According to SevenNet-0 (machine-learned potential), the (11-20) surface of PbSnO3 (space group R-3) (5.5 Å film) has a surface energy σ of 0.55 J/m2.

At the rVV10 level, a Co atom occupying a Cu lattice site in copper(I) dicyanamide (space group Cmcm) (substituted fraction x = 1/8) shows a total spin moment per cell of 2 Bohr magnetons and a maximum local spin moment of 1.635 Bohr magnetons.

According to SCAN, Ti5Al11 (space group P4mm) has a density of electronic states g(E) within roughly 0.4 eV on either side of the Fermi level of 0.426 states/eV per atom.

At the GGA-PBEsol level, CrIr (space group Pmma) shows an average volume per atom of 12.7 Å³ per atom.

At the rVV10 level, MoReS4 (space group Pm) (remark: doubtful: the gap is so narrow that the bands may be crossed or inverted) shows a calculated electronic band gap of 0.14 eV.

At the r²SCAN+D3(BJ) level, a sheet of vanadium(IV) sulfide (space group Cmce) (2 monolayers) shows a magnetic moment per atom of 0.33 Bohr magnetons per atom.

According to HSE06, a Se atom occupying a S lattice site in titanium monosulphide (space group P6_3/mmc) (substituted fraction x = 1/18) has a density of electronic states g(E) within roughly 0.4 eV on either side of the Fermi level of 0.376 states/eV per atom.

According to HSE06, a trinickel aluminide(001) slab (space group Pmmn) (t_film = 12.8 Å) (remark: doubtful: it includes the strain energy of another functional's geometry) has a surface energy σ of 2.03 J/m2.

According to HSE12s, a BaCaNi4Ge2(11-20) slab (space group P-6m2) (t_film = 10.2 Å) has a calculated electronic band gap of 0.00 eV.

According to r²SCAN, the (010) surface of Co6Ga5Al (space group Cmmm) (12.0 Å film) has a density of electronic states g(E) within roughly 0.2 eV on either side of the Fermi level of 0.497 states/eV per atom.

According to GW (G0W0 from r²SCAN), a Zr atom occupying a Ti lattice site in Rb2Cu2TiS4 (space group P4_2/mcm) (substituted fraction x = 1/4) has a calculated largest E_g near the Fermi energy of 2.967 eV and a calculated HOMO-LUMO gap of 2.967 eV. In the lab, undoped Rb2Cu2TiS4 (P42/mcm) shows an optical gap of 2.19 eV (at an unstated temperature, from optical measurements).

According to vdW-DF2, a (110) film of MnFe3PtPd (~8 Å thick, indexed on the ordered crystal's axes, outermost Mn replaced by Ni) (remark: doubtful) has a magnetic moment per atom of 1.23 Bohr magnetons per atom.

According to HSE06, BaScAuS3 (space group Cmcm) has an average electron effective mass of 0.88 m_0.

According to LDA, Ir3Co2 (space group R-3m) has a magnetic moment per atom of 0.59 Bohr magnetons per atom.

According to AM05, a Ru atom occupying an In lattice site in indium(II) telluride (space group Fm-3m) (substituted fraction x = 1/16) has a density of electronic states g(E) within roughly 0.4 eV on either side of the Fermi level of 0.410 states/eV per atom.

According to r²SCAN, the (110) surface of NiBiO4 (space group I41md) (7.1 Å film) has a maximum local spin moment of 0.975 Bohr magnetons.

According to PBEsol+D3, a SrGaAlSe4(101) slab (space group P4/nbm) (t_film = 12.0 Å) has a VBM depth below vacuum of 5.61 eV.

According to r²SCAN, a (110) film of Ti2ZnGe3 (about 8 Å thick (on the ordered crystal's own axes), with Hf for the outermost Ti) has a work function Φ of 4.11 eV.

According to r²SCAN+D4, a neutral Cd vacancy defect (site 2 of 2) in Cd2HgZn2S5 (space group Cm) (supercell size: 30 atoms, reference: pure elements) has a formation energy of 4.28 eV.

According to r²SCAN, a neutral Hf interstitial in CuHf2Bi3 (space group P-4m2) (calculated in a cell of 24 atoms) has a maximum host-atom displacement of 2.350 Å.

According to HSE06, a Ti3Zn2O(001) slab (space group P4_132) (t_film = 10.1 Å) (remark: doubtful: it includes the strain energy of another functional's geometry) has a surface energy σ of 2.01 J/m2.

At the r²SCAN+rVV10 level, the (001) surface of CaNi4Si6 (space group I-42m) (12.6 Å film) shows a work function Φ of 4.36 eV.

According to optPBE-vdW, a neutral C-on-N antisite (site 2 of 2) in Nb8CN3 (space group P-3m1) (48-atom cell, from the pure elements) (remark: doubtful: it includes the strain energy of another functional's geometry) has a formation energy of 0.84 eV.

At the HSE06 level, the (10-10) surface of Ca3Au2AgIn3 (space group P-62m) (6.8 Å film) (remark: doubtful) shows a density of electronic states g(E) within roughly 0.2 eV on either side of the Fermi level of 0.425 states/eV per atom.